{"compound": "B12 C2 Ge1", "space_group": "Cm", "system": "ε = +2.4% along [001], all other strain components zero", "method": "GLLB-SC", "remark": "doubtful", "CBM effective mass [m₀]": 0.41}
{"compound": "Pb2BiNbO6", "space_group": "Pmm2", "system": "at 2 GPa", "method": "r2SCAN+rVV10", "remark": "doubtful", "orientationally averaged effective hole mass (harmonic average) [m₀]": 1.385}
{"compound": "willemite-II Si3N4", "space_group": "I-43d", "system": "-4.5% biaxial strain in the (110) plane", "measured": "unstrained Si3N4 (P63/m): volume 10.39 Å³/atom (200 K, diffraction)", "method": "PBEsol", "cell volume per atom [Å3/atom]": 9.0}
{"compound": "ordered MgS0.5Se0.5", "space_group": "R-3m", "method": "MACE-MPA-0 (machine-learned potential)", "cell volume per atom [Å3/atom]": 19.2}
{"compound": "Ge3 N8 Si2 Sn1", "space_group": "Pm", "system": "biaxial ε_∥ = +3.6%, (001) plane", "method": "r2SCAN", "remark": "doubtful: the cell may not be fully relaxed", "average nearest-neighbour interatomic distance [Å]": 1.810, "minimum distance from Sn to its nearest neighbors [Å]": 1.950, "distance from tin to the furthest atom in its first coordination sphere [Å]": 2.009}
{"compound": "C1 Ge3", "space_group": "P6_3mc", "method": "GFN1-xTB (tight binding)", "C44 [GPa]": 36.30}
{"compound": "K3Mn2O4", "space_group": "Fddd", "method": "PBE+U", "formation energy per atom [eV/atom]": -1.77}
{"compound": "Co1 Ni2 Si6", "space_group": "Immm", "system": "-2% [010] uniaxial strain", "method": "PBEsol", "cell volume per atom [Å3/atom]": 12.6}
{"compound": "ordered InSb0.25P0.75", "space_group": "P-43m", "method": "SevenNet-l3i5 (machine-learned potential)", "modulus of rigidity (Hill average) [GPa]": 26.45, "VRH Young's modulus [GPa]": 66.84, "C11 [GPa]": 74.83, "C12 [GPa]": 33.32, "C44 [GPa]": 31.10, "Poisson's ratio ν_H in the Hill approximation": 0.264}
{"compound": "Ge7 Se6 Te1", "space_group": "C2/m", "system": "under 4.5 GPa", "method": "r2SCAN", "cell volume per atom [Å3/atom]": 21.3}
{"compound": "WMoO6", "space_group": "P4cc", "system": "-2.25% biaxial strain in the (001) plane", "method": "r2SCAN", "cell volume per atom [Å3/atom]": 13.1}
{"compound": "ordered Zn0.5Hg0.5Te", "space_group": "R3m", "system": "biaxial ε_∥ = +1%, (0001) plane", "method": "r2SCAN+SOC", "remark": "doubtful: the gap is so narrow that the bands may be crossed or inverted", "theoretical band gap E_g [eV]": 0.12}
{"compound": "ordered K0.5Rb0.5H", "space_group": "P4/mmm", "method": "PBE", "remark": "without LO-TO splitting", "ω_max(Γ) [cm^-1]": 749}
{"compound": "Al2PAs", "space_group": "R3m", "method": "PBE", "CBM effective mass [m₀]": 0.32}
{"compound": "ordered Ga0.75In0.25N", "space_group": "C2/m", "method": "PBE", "average distance from the Ga site to its 6 nearest neighbors [Å]": 2.201}
{"compound": "S2 Sn1 Zn1", "space_group": "P4mm", "method": "optB88-vdW", "formation energy per atom [eV/atom]": -0.43}
{"compound": "Hg1 I4 Pb1", "space_group": "R-3m", "method": "LDA", "minimum optical phonon frequency ω_min at the Γ point (imaginary modes negative) [cm^-1]": 15.16}
{"compound": "HfZrTi2N4", "space_group": "Cmme", "method": "MACE-MPA-0 (machine-learned potential)", "bulk modulus B_0 [GPa]": 258}
{"compound": "Mo3 S5 Se3 Ti1", "space_group": "P3m1", "method": "optB88-vdW", "electronic DOS in a window of about ±0.4 eV centered on the Fermi energy [states/eV per atom]": 0.491}
{"compound": "ordered AlSe0.5S0.5", "space_group": "P3m1", "method": "PBE+D3(BJ)", "formation energy per atom [eV/atom]": -0.78}
{"compound": "Au1 Zr2", "space_group": "I4/mmm", "measured": "volume 20.52 Å³/atom (diffraction)", "method": "revTPSS", "cell volume per atom [Å3/atom]": 20.7}
{"compound": "GeSiCSn", "space_group": "Pmm2", "method": "PBEsol", "electronic DOS in a window of about ±0.2 eV centered on the Fermi energy [states/eV per atom]": 0.264, "Fermi velocity averaged over the Fermi surface [10⁵ m/s]": 8.368}
{"compound": "ordered Sn0.5Si0.5O2", "space_group": "P2_1", "system": "+1.5% [001] uniaxial strain", "method": "r2SCAN", "CBM effective mass [m₀]": 0.58}
{"compound": "Cr2 Ge1 I2 Pb1", "system": "nanosheet", "method": "PBEsol", "remark": "doubtful", "E_vac − E_F [eV]": 4.54}
{"compound": "Co1 Ge2 Mo1", "space_group": "P2_1", "system": "+2% [010] uniaxial strain", "method": "PBEsol", "a [Å]": 4.791, "lattice parameter b [Å]": 4.807, "unit-cell parameter c [Å]": 4.807, "ρ [g/cm3]": 9.004, "average nearest-neighbour interatomic distance [Å]": 2.411, "minimum distance from Co to its nearest neighbors [Å]": 2.361}
{"compound": "MgSnN2", "space_group": "P3m1", "system": "at 16 GPa", "method": "RPBE", "minimum optical phonon frequency ω_min at the Γ point (imaginary modes negative) [cm^-1]": 108.9}
{"compound": "VWO5", "space_group": "Amm2", "method": "r2SCAN", "formation energy per atom [eV/atom]": -2.34}
{"compound": "ordered Hf0.5Zr0.5O2", "space_group": "Pc", "method": "PBE", "orientationally averaged effective hole mass (harmonic average) [m₀]": 1.905}
{"compound": "Pb3HfZr2O9", "space_group": "P3m1", "method": "HSE06@PBE", "theoretical band gap E_g [eV]": 4.10}
{"compound": "TiTaSi2", "space_group": "P-6m2", "method": "r2SCAN", "remark": "without LO-TO splitting", "ω_max(Γ) [cm^-1]": 418}
{"compound": "Ag3 Cl5 Na2", "space_group": "C2/m", "system": "biaxial ε_∥ = -3%, (100) plane", "method": "PBEsol", "cell volume per atom [Å3/atom]": 20.4}
{"compound": "Cd1 Se1 Sn1 Te1", "space_group": "P4/nmm", "method": "LDA", "bulk modulus B_0 [GPa]": 60}